Calculated properties

When Al2O6SrTi (space group R32, No. 155) (external pressure of 2.5 GPa) is calculated with SevenNet-0+D3(BJ) (machine-learned potential), the mean atomic volume is 10.0 Å³/atom.
When AgCo2Sn (space group Fm-3m, No. 225) is calculated with RPBE (remark: not the ground state), the electronic density of states near the Fermi level (within about 0.2 eV) is 1.399 states/eV per atom, the ⟨v_F⟩ is 2.562 10⁵ m/s, the spin polarization near E_F is -65.30 % and the largest atomic spin magnetic moment is 1.116 Bohr magnetons.
We ran LDA on GeO2Pb (space group Cm, No. 8) (external pressure of 1 GPa) and found that its harmonic mean of the directional hole effective masses is 2.798 mₑ.
We ran PBE on O7ScSi2Y (space group C2, No. 5) and found that its shortest Si–neighbor distance in the first coordination shell is 1.638 Å and its longest Si–X distance (X = first-shell neighbor) is 1.650 Å.
When a sheet of HfS4Sn (uniaxial ε = +1.5% along the shortest lattice translation) is calculated with PBEsol, the strain energy per atom is 1.800 meV atom⁻¹ and the uniaxial stress (tension positive) is 1.095 N/m.
When Fe4MgNiO8 (space group F-43m, No. 216) is calculated with rigid-ion Morse (force field), the v_L (polycrystal) is 7.484 km s⁻¹, the transverse sound velocity v_t of the polycrystalline aggregate is 3.746 km s⁻¹ and the Debye characteristic temperature from elastic data is 574.7 K.
We ran PBE on cubic SrF2 (space group Fm-3m) and found that its mean atomic volume is 16.8 Å³/atom. In experiments on it, the volume is 16.26 Å³/atom (diffraction).
When CrN3Ti2 (space group Immm, No. 71) ((001) biaxial strain, ε = -1.6%) is calculated with PBEsol, the electronic density of states near the Fermi level (within about 0.2 eV) is 0.353 states/eV per atom, the spin polarization near E_F is -21.51 %, the largest atomic spin magnetic moment is 1.919 Bohr magnetons, the strain energy per atom is 9.343 meV atom⁻¹ and the mean in-plane normal stress in the tension-positive convention is -10.04 GPa.
We ran LDA on AgCoSbSn (space group Pmn2_1, No. 31) (remark: doubtful: it includes the strain energy of another functional's geometry) and found that its formation energy per atom is 0.18 eV/atom.
When Ti2NbN3 (space group P-3m1) (-1% biaxial strain in the (0001) plane) is calculated with PBEsol, the electronic density of states near the Fermi level (within about 0.2 eV) is 0.450 states/eV per atom.
We ran LDA on GeIr2Si2 (space group I4/mmm, No. 139) and found that its mean atomic volume is 15.7 Å³/atom.
When ZrTi2GeO8 (space group P2) (+3% uniaxial strain along [010]) is calculated with GLLB-SC (remark: doubtful), the harmonic mean of the directional hole effective masses is 3.759 mₑ.
When Zn4GeSiO8 (space group I-4) (+2% uniaxial strain along [110], other dimensions held) is calculated with PBE, the effective mass of electrons is 0.28 mₑ.
When rocksalt InN (space group Fm-3m, No. 225) (uniaxial [001] strain of -1.6%) is calculated with MACE-MPA-0 (machine-learned potential), the strain energy per atom is 2.229 meV atom⁻¹ and the uniaxial tensile stress (negative in compression) is -3.528 GPa.
When rocksalt NTi (space group Fm-3m, No. 225) is calculated with PBEsol, the mean atomic volume is 9.3 Å³/atom. In experiments on NTi (Fm-3m), the volume is 9.49 Å³/atom (diffraction).
When Co2O6PbZr (space group P4/mmm, No. 123) is calculated with SevenNet-0 (machine-learned potential), the lowest ω_opt(Γ) (< 0 if imaginary) is -222.1 cm^-1.